With MACE-MPA-0+D3(BJ) (machine-learned potential), we obtain for ZrGeSi4O12 in C2 a K0 of 34 GPa. Experimentally, GaS (P63/mmc) has a bulk modulus of 37 GPa. With PBE+D3(BJ), we obtain for GaS in R-3m a K0 of 35 GPa. With DFT-PBE, we obtain for zinc-blende SiGe a K0 of 74 GPa. Calculations on FeBiSr2O6 in Fm-3m with DFT-r2SCAN (remark: not the ground state) yield a K0 of 149 GPa. When Li2O (Fm-3m) is measured, the bulk modulus is 89 GPa (room temperature or extrapolated to static limit). With DFT (LDA), we obtain for Li2O in Fm-3m a K0 of 94 GPa. Calculations on Ga4Se3S in P-6m2 with PET-MAD-S 1.6+D3(BJ) (machine-learned potential) yield a K0 of 36 GPa. Calculations on Hg2Cd2SeTe3 in Cm with PET-MAD-S 1.6+D3(BJ) (machine-learned potential) yield a K0 of 42 GPa. Calculations on MgCd2O3 in P3m1 with CHGNet 0.3.0 (machine-learned potential) yield a K0 of 88 GPa. Calculations on Hg3S2Se in P3m1 with PET-OMat-S (machine-learned potential) yield a K0 of 46 GPa. As measured, Mo (Im-3m) has a bulk modulus of 260.8 GPa (body-centred cubic, ultrasonic). With DFT-PBE, we obtain for bcc Mo a K0 of 261 GPa. Calculations on Cu5Co3 in P2/m with SevenNet-0 (machine-learned potential) yield a K0 of 164 GPa. Measurements on AlYO3 (Pnma) find a bulk modulus of 192 GPa. With DFT (LDA), we obtain for cubic perovskite AlYO3 a K0 of 228 GPa.